First-principles data

Experimentally, CdGa2Se4 (I-4) has a volume of 25.28 Å³/atom (diffraction). Calculations on CdGa2Se4 [R3] with r2SCAN+rVV10 yield an average volume per atom of 27.1 Å³/atom.
With r2SCAN+rVV10, we obtain for O9YZr4 [P1, #1] (remark: the magnetic order is undecided) a magnetic moment of 0.07 Bohr magnetons per atom.
Calculations on the (111) GeLiRhZn surface [F-43m, #216] with r²SCAN (remark: on the Zn side of (111), nearest to Rh) yield a DFT-r2SCAN reaction barrier for H2 dissociation starting from the free molecule and clean surface of 0.47 eV and a r2SCAN TS energy for H2 dissociation relative to the gas-phase molecule and clean surface of 0.47 eV.
With GGA-PBEsol, we obtain for Ba5Ga2 [Ibam, #72] a theoretical band-gap energy of 0.00 eV.
Calculations on the (211) Ge3Ni2Zn surface [Pn-3m, #224] (NM calculation) with r²SCAN yield a surface energy of 1.25 J/m².
With r2SCAN+rVV10, we obtain for the (102) Ga2O7SrY2 surface [I4/mmm, #139] a surface energy of 1.39 J/m².
Calculations on Co2GeLi [Fm-3m, #225] with r²SCAN yield a max. atomic moment of 0.60 Bohr magnetons, a magnetic polarization J of 0.00 T, an absolute value of the spin polarization at EF of 0.00 % and an E(lowest non-FM order) − E(FM) of -6 meV per magnetic atom.
With HSE, we obtain for Cu2ScTe4Y [P3m1, #156] a magnetic moment of 0.00 Bohr magnetons per atom.